hybrid DFT (HSE06) run on Sc2PbSb (Cmcm) finished: cell volume per atom = 25 Å^3/atom
DFT (PBEsol) run on intermetallic LaAgAuGa2 (P4/nmm) finished: cell volume per atom = 20 Å^3/atom
PET-OMAD-S+D3(BJ) (machine-learned potential) run on anatase HfO2 (I41/amd) finished: cell volume per atom = 14 Å^3/atom [experiment: HfO2 (P21/c): volume = 11.53 Å³/atom (diffraction)]
DFT (PBEsol) run on Cs4CdZnGe2 (C2/m) finished: cell volume per atom = 38 Å^3/atom
MACE-MPA-0+D3(BJ) (machine-learned potential) run on AsSI (arsenic sulfoiodide) (P-1) (remark: doubtful) finished: cell volume per atom = 28 Å^3/atom
rVV10 run on C10H24N2NiO6 (C2), at 4 GPa finished: cell volume per atom = 7 Å^3/atom [experiment: C10H24N2NiO6 (C2) at ambient pressure: volume = 8.98 Å³/atom (293 K, diffraction)]
DFT (r2SCAN) run on Al4As4InSb (I-4m2) finished: cell volume per atom = 25 Å^3/atom
hybrid DFT (HSE06) run on ZrIrPb (P-62m) finished: cell volume per atom = 20 Å^3/atom
DFT (r2SCAN) run on intermetallic Sc4RuRh (I422), at 4 GPa finished: cell volume per atom = 19 Å^3/atom
optB86b-vdW run on As2O8PbTi (P-3) finished: cell volume per atom = 13 Å^3/atom
SevenNet-0 (machine-learned potential) run on hexagonal terbium(III) oxide finished: cell volume per atom = 14 Å^3/atom [experiment: Tb2O3 (C2/m): volume = 14.19 Å³/atom (diffraction)]
DFT (PBEsol) run on intermetallic Zr2HfCu3 (P4/mmm) finished: cell volume per atom = 17 Å^3/atom